Crystal; Symmetry; Case; Functional; Remark; Result; experiment
V6SnPb; Pm-3; on the lattice of V6AlSn; HSE06; -; bulk modulus 235 GPa; -
Ag3AsS4; Pmn21; -; r²SCAN; -; volume 22.5 Å³ per atom; volume 22.33 Å³/atom (diffraction)
LaYbH2O4; Pm; -; HSE06+BSE; -; "reflectance at 589 nm 11.24 %; refractive index at 589 nm 2.009"; -
C5H4N2O2; P21/m, no. 11; at 2 GPa; HSE06+D3(BJ); -; calculated band gap 4.28 eV; -
In3Pd4; R-3, no. 148; uniaxially strained by +2.25% along [1-100], zero transverse strain; HSE12s; -; density of states within about 0.4 eV of the Fermi level 0.283 states/eV per atom; -
Pt4Co3Fe8Mn; P4mm, no. 99; -; HSEsol; -; "density of states within about 0.4 eV of the Fermi level 0.338 states/eV per atom; spin polarisation near the Fermi level -43.40 %; largest spin moment on one atom 3.461 μB"; -
Hf3S5Te; P3m1, no. 156; -; r2SCAN+rVV10; -; volume 23.6 Å³ per atom; -
Al5Ga2P7; R3m, no. 160; -; PET-OMat-S (machine-learned potential); -; "elastic constant C44 42.91 GPa; Poisson's ratio (Hill average) 0.249; Vickers hardness (empirical estimate) 7.292 GPa; longitudinal speed of sound in a polycrystal 7.196 km/s; transverse speed of sound in a polycrystal 4.160 km/s; elastic Debye temperature 499.3 K"; -
ordered Sc4.5Al1.5N; P-3m1, no. 164; -; PBEsol; -; calculated band gap 0.00 eV; -
MgSiSe3; C2/c, no. 15; -; PBEsol; -; calculated smallest direct gap 1.580 eV; -
C4H7BrINS2; Cc; at 3 GPa; r2SCAN+D3(BJ); -; lowest optical phonon at the zone centre (negative if imaginary) 45.03 cm⁻¹; -
CdBaNaSb; P4/nmm, no. 129; -; r²SCAN; doubtful; density of states within about 0.2 eV of the Fermi level 0.377 states/eV per atom; -
Fe7Mn; Pmmm; -; PET-OMat-S (machine-learned potential); -; lowest optical phonon at the zone centre (negative if imaginary) 109.0 cm⁻¹; -
Nb2Ta2GeP7; P1, no. 1; -; HSE06; doubtful: it includes the strain energy of another functional's geometry; energy of formation -0.70 eV per atom; -
IrRu; P-3m1, no. 164; -3% (0001) biaxial strain, out-of-plane dimension fixed; r²SCAN; -; calculated band gap 0.00 eV; -
NaLaSeSO8; P3m1, no. 156; -; LDA; -; calculated smallest direct gap 3.800 eV; -
AlCr4N3; P63/mmc, no. 194; -; PBEsol; -; volume 9.7 Å³ per atom; -
Ni4In3Sn2Sb; P3m1; -1.2% biaxial strain in the (0001) plane; PBEsol+DMFT; -; "largest lasting moment of a d shell in the paramagnet 0.038 μB; largest instantaneous moment of a d shell 0.963 μB; mass enhancement of the quasiparticles 1.165"; -
Tl2O; R-3m; +1.5% uniaxial strain along [11-20]; r2SCAN+D3(BJ); doubtful; hole mass (harmonic mean over directions) 0.264 m_e; -
Cs2MoBr5I; I4mm; -; PBEsol; -; volume 34.5 Å³ per atom; -
PtAg7; C2/m, no. 12; -; EAM (force field); -; lowest optical phonon at the zone centre (negative if imaginary) 54.17 cm⁻¹; -
NiSrO3; P63mc, no. 186; -2.25% isotropic strain within the (11-20) plane; r²SCAN; -; calculated smallest direct gap 1.754 eV; -
BiScY2S6; C2/m, no. 12; -; r²SCAN; -; calculated band gap 0.87 eV; -
IrNbSi; Pnma, no. 62; -; BLYP; doubtful: it includes the strain energy of another functional's geometry; energy of formation -0.64 eV per atom; -
V4Ag3CuO12; Immm, no. 71; +1.5% isotropic strain within the (001) plane; PBEsol; doubtful: the average over energy may be far from the value at the Fermi level itself, and can even change the other way; density of states within about 0.4 eV of the Fermi level 0.400 states/eV per atom; -
AlTlAg2Sc4; R-3m, no. 166; -; HSE06; -; density of states within about 0.2 eV of the Fermi level 0.424 states/eV per atom; -
Ag2CuLiCl4; Amm2, no. 38; -; MS-PBEl; -; calculated band gap 1.12 eV; -
LuSe; P63/mmc, no. 194; -; r²SCAN; -; energy of formation -1.79 eV per atom; -
Sn3MoSe8; P3m1, no. 156; fixed MoSn3S8 cell; r2SCAN+rVV10; doubtful; density of states within about 0.4 eV of the Fermi level 0.202 states/eV per atom; -
CuRuNb; I4mm, no. 107; -; r²SCAN; -; bulk modulus 216 GPa; -
AlAuTe2; I-42d, no. 122; -; optPBE-vdW; -; lowest optical phonon at the zone centre (negative if imaginary) 10.45 cm⁻¹; -
Hg3SnS4; P-43m, no. 215; +2% isotropic strain within the (001) plane; r²SCAN; -; mean electron mass 0.30 electron masses; -